Simulation summary

formula; space group; case; measured; functional; remark; result
BaPt4In6; P-6m2; neutral V_In center (12-fold site), 33-site supercell; -; r2SCAN; -; density of states within about 0.4 eV of the Fermi level 0.380 states/eV per atom
AlB2-type scandium diboride; P6/mmm; Ga_Sc center, 12.5% Ga doping; -; LDA; -; density of states within about 0.4 eV of the Fermi level 0.298 states/eV per atom
Mg7YZn5; Cm; -; -; r2SCAN; -; density of states within about 0.4 eV of the Fermi level 0.299 states/eV per atom
Hf6TeS; I222; -; -; PBEsol; -; calculated band gap 0.00 eV
MgIn2Po4; I-42m; -; -; PBEsol; -; lowest optical phonon at the zone centre (negative if imaginary) 35.39 cm⁻¹
K2HfF6; P-62m; -; K2HfF6 (monoclinic, C2/c): refractive index 1.449 (single crystal, least principal value); G0W0+BSE; -; "binding energy of the lowest direct exciton 2.086 eV; energy of the lowest bright exciton 9.219 eV; refractive index at 589 nm with excitons 1.539"
Pb4AsSbBr2; P2/m; -; -; HSE12; -; calculated gap between filled and empty levels 0.065 eV
Na2NiPbO4; P2/m; neutral Pb_Ni center, 32-site supercell; -; HISS; -; "calculated widest gap near the Fermi level 1.423 eV; calculated gap between filled and empty levels 1.423 eV; net spin moment of the cell 6 μB; largest spin moment on one atom 1.770 μB"
CaScAu4Al2; R-3m; neutral Sc-on-Ca antisite, 32-atom cell, from the pure elements; -; LDA; doubtful: it includes the strain energy of another functional's geometry; defect formation energy 0.35 eV
calcium sulfate; P6_422; neutral V_S center, 54-site supercell; -; SCAN0; -; "calculated widest gap near the Fermi level 4.179 eV; calculated gap between filled and empty levels 4.179 eV; net spin moment of the cell 2 μB; largest spin moment on one atom 0.507 μB"
Na2Li4W3O12; P-1; -; -; r2SCAN; -; "highest zone-centre vibration of the computed cell 960.0 cm⁻¹; energy of mixing from Li2WO4 and Na2WO4 in the R-3 structure 11.43 meV/atom"
Pd12CuSn3; P4/mmm; neutral Cu-on-Sn antisite (site 2 of 2), 32-atom cell; -; r2SCAN; -; density of states within about 0.4 eV of the Fermi level 0.687 states/eV per atom
Pd4Ag5; I4/mmm; (001) surface, thickness t = 6.0 Å; -; SOGGA; -; work function 4.73 eV
ZrVGe; I4/mmm; Ti_V center, 1 out of 10; -; vdW-DF2; -; density of states within about 0.4 eV of the Fermi level 0.683 states/eV per atom
Al3P2As; Pm; neutral Li interstitial, 48-atom cell, from the pure elements; -; MACE-MPA-0 (machine-learned potential); -; defect formation energy -0.17 eV
SrYGa4; I-4m2; -; -; PBEsol; -; lowest optical phonon at the zone centre (negative if imaginary) 55.34 cm⁻¹
Co5Pt2; C2/m; (001) surface, thickness t = 17.1 Å; -; r2SCAN; -; net moment 1.48 μB per atom
Ti2V2CrC5; R3m; neutral Vac_Ti center (site 2 of 2), 40-site supercell; -; r2SCAN; -; "density of states within about 0.4 eV of the Fermi level 0.416 states/eV per atom; spin polarisation near the Fermi level 24.13 %; net spin moment of the cell 6.887 μB; largest spin moment on one atom 1.758 μB"
hafnium triselenide; P2_1/m; Bi_Se center (site 2 of 3), 1 out of 24; -; MS0; -; calculated gap between filled and empty levels 0.000 eV
Ta2AgAl3; P6_3/mmc; neutral Al_Ag center, 36-site supercell; -; HSE06; -; density of states within about 0.4 eV of the Fermi level 0.227 states/eV per atom
Na2ZnGe2Se6; Fmmm; As_Se center (2-fold site), 1 out of 24; -; N12; -; "net spin moment of the cell 1.002 μB; largest spin moment on one atom 0.329 μB"
Ag3As2O8; P-1; neutral V_O center (site 4 of 4), 26-site supercell; -; r2SCAN; -; largest shift of a host atom 0.296 Å
Bi4As2S3; P-3m1; Se substituting for S (3-fold site), 1 in 12; -; SOGGA; -; "calculated widest gap near the Fermi level 0.427 eV; calculated gap between filled and empty levels 0.427 eV"
Hf2N2Se; Immm; -; -; PBEsol; -; bulk modulus 134 GPa
Al3AsSb2; P6_3mc; neutral V_Al center (next to 3 As and 1 Sb), 48-site supercell; -; r2SCAN; -; "mean outward shift of the defect site's first shell of neighbours 0.017 Å; largest shift of a host atom 0.378 Å"
Sc2SnO2; I4/mmm; -; -; rVV10; -; bulk modulus 72 GPa
HfNbTi2O8; Cmmm; -; -; r2SCAN; -; volume 11.4 Å³ per atom
MgScCu2; Fm-3m; (110) surface, 8.9 Å film; -; HSEsol; doubtful: it includes the strain energy of another functional's geometry; surface energy 1.35 J/m²
spinel titanium disulfide; -; -; TiS2 (C2/m): volume 39.12 Å³/atom (diffraction); PBEsol; -; volume 18.5 Å³ per atom
TaW3S6Se2; Pmm2; Br_Se center, 1 out of 4; -; rev-vdW-DF2; -; density of states within about 0.4 eV of the Fermi level 0.173 states/eV per atom
ScHf4Rh5; P4/mmm; -; -; r2SCAN+D3(BJ); -; density of states within about 0.2 eV of the Fermi level 0.813 states/eV per atom
stannite Cu2CdGeTe4; -; Bi_Te center, 1 out of 16; -; PBEsol; -; substitution energy 0.98 eV